WC-type niobium mononitride, -1.5% (0001) biaxial strain by LAK => D(E) averaged from about 0.2 eV below to about 0.2 eV above E_F 0.055 states/eV per atom, strain energy 11.46 meV/atom, mean in-plane stress σ_∥ (positive = tensile) -11.78 GPa
naquite (iron monosilicide), -1% (111) biaxial strain by PBE0 => computed E_g 2.26 eV [experiment: unstrained FeSi (cubic, P213): band gap = 0.06 eV (single crystal, electrical resistivity)]
InGa2P3 in R3 by PBEsol => cell volume per atom 21.8 Å^3/atom
ordered Zr0.8Ti0.2N in R-3m, +1% (0001) biaxial strain by PET-OMat-S (machine-learned potential) => cell volume per atom 11.8 Å^3/atom
ZrSnHf2Si2O12 in C2, -2% [010] uniaxial strain by LDA => distance from tin to the furthest atom in its first coordination sphere 1.917 Å, average Poisson strain 0.909 %
LiNb2AgO6 in R32, -1% uniaxial strain along [0001] by PBE => strain energy 0.606 meV/atom, uniaxial stress (+ tensile, − compressive) -1.632 GPa
Mg4SnSiO8 in F-43m, +3% (001) biaxial strain by rigid-ion Morse (force field) => strain energy 9.684 meV/atom, mean in-plane stress σ_∥ (positive = tensile) 4.579 GPa
ordered W0.5Mo0.5S2 in R3m, +2.4% (0001) biaxial strain by PBE+D3(BJ) => computed E_g^dir 1.296 eV [experiment: unstrained W0.5Mo0.5S2 (alloy, P63/mmc): smallest direct gap = 1.86 eV (300 K, A exciton transition energy, exciton binding not added)]